DFT results

| Crystal | Symmetry | Functional | Remark | Result | measured |
|---|---|---|---|---|---|
| Ba4SrH4(CN2)3 | R-3m | HSEsol | - | calculated least direct gap 4.17 eV; calculated band gap with spin-orbit coupling 3.83 eV; density 3.65 g/cm³; energy above competing phases 30 meV/atom | - |
| Ag3 Bi2 K3 | No. 166 | HSE | - | calculated least direct gap 1.59 eV | - |
| Gd2 O3 | No. 206 | HSE | - | calculated least direct gap 5.18 eV | Gd2 O3 (C2/m): optical gap = 5.1 eV (roughly, at an unstated temperature, by electron energy-loss spectroscopy, on a thinned polycrystal) |
| As1 Cs2 Ga1 S1 | No. 12 | HSE06+D3 | - | calculated least direct gap 2.77 eV; calculated band gap with spin-orbit coupling 2.64 eV; density 4.56 g/cm³; energy above competing phases 15 meV/atom | - |
| In6 O12 W1 | No. 148 | HSE | - | calculated least direct gap 3.72 eV | - |
| Cu4CdZnGe2O8 | P1 | HSE | - | calculated least direct gap 1.48 eV; calculated band gap with spin-orbit coupling 1.13 eV | - |
| Cu1 Ni4 O15 Sr6 | No. 5 | HSE | - | calculated least direct gap 2.19 eV | - |
| Al1 B1 Mg2 O5 | No. 55 | HSE | - | calculated least direct gap 7.30 eV | - |
| F4 Li2 Zn1 | No. 65 | HSE | - | calculated least direct gap 7.73 eV | - |
| I3 In1 Sn1 | No. 148 | HSE06+D3 | - | calculated least direct gap 1.60 eV; density 4.84 g/cm³ | - |
| alpha-PbO$_2$ | No. 60 | HSE | - | calculated least direct gap 0.20 eV | - |
| Mo1 O8 Rb1 V1 Zn2 | No. 15 | HSE | - | calculated least direct gap 4.20 eV | - |
| As1 Ba1 La1 O5 Zr2 | No. 129 | r²SCAN | - | calculated least direct gap 1.55 eV | - |
| PbBiO2(IO3) | Aem2 | r²SCAN+rVV10 | - | calculated least direct gap 2.33 eV | - |
| Al2 Cu1 La2 Nd1 O9 | No. 165 | HSE | 4f levels left out | calculated least direct gap 2.48 eV | - |
| F2 Hg1 | No. 136 | HSE | - | calculated least direct gap 2.79 eV | - |
| Al1 La3 O6 | No. 36 | HSE | - | calculated least direct gap 5.85 eV | - |
| Hf1 O8 Ti3 | No. 13 | HSE | - | calculated least direct gap 4.60 eV; calculated band gap with spin-orbit coupling 4.48 eV; density 5.85 g/cm³; energy above competing phases 40 meV/atom | - |
| Be4 La1 N4 Na1 | No. 97 | HSE | - | calculated least direct gap 3.00 eV; calculated band gap with spin-orbit coupling 2.90 eV; density 3.84 g/cm³; energy above competing phases 33 meV/atom | - |
| YAgO2 | R-3m | HSE | - | calculated least direct gap 3.78 eV; calculated band gap with spin-orbit coupling 2.66 eV | - |
| As8 Mg7 Na2 Sn2 | No. 115 | HSE | - | calculated least direct gap 0.95 eV | - |
| Al1 Ga1 In2 P4 | No. 17 | HSE | - | calculated least direct gap 2.30 eV | - |
| As1 La1 O6 Si1 | No. 149 | HSE | - | calculated least direct gap 6.50 eV; calculated band gap with spin-orbit coupling 6.18 eV | - |
| wolframite-type InTaO$_4$ | - | HSE | - | calculated least direct gap 5.50 eV; calculated band gap with spin-orbit coupling 5.32 eV | - |
| F2 K1 N1 Sr2 | No. 164 | HSE | - | calculated least direct gap 2.49 eV; calculated band gap with spin-orbit coupling 2.35 eV | - |
| VO2F | P212121 | HSE | - | calculated least direct gap 3.17 eV | - |
| Ge1 O6 Sr3 | No. 36 | HSE | - | calculated least direct gap 4.58 eV; calculated band gap with spin-orbit coupling 4.58 eV | - |
| Ag3Mg2AsO6 | C2/m | HSE | - | calculated least direct gap 2.18 eV; calculated band gap with spin-orbit coupling 2.16 eV | - |
| CdInAlO4 | P4122 | HSE | - | calculated least direct gap 3.22 eV; calculated band gap with spin-orbit coupling 3.21 eV | - |
| SrCuInS3 | Cmcm | HSE | - | calculated least direct gap 1.64 eV; calculated band gap with spin-orbit coupling 1.64 eV | - |
| C2 K1 O6 Sc1 | No. 167 | HSE | - | calculated least direct gap 5.81 eV | - |
| Na1 O21 S1 V5 Zn5 | No. 1 | r²SCANh | - | calculated least direct gap 3.80 eV; density 4.06 g/cm³; energy above competing phases 33 meV/atom | - |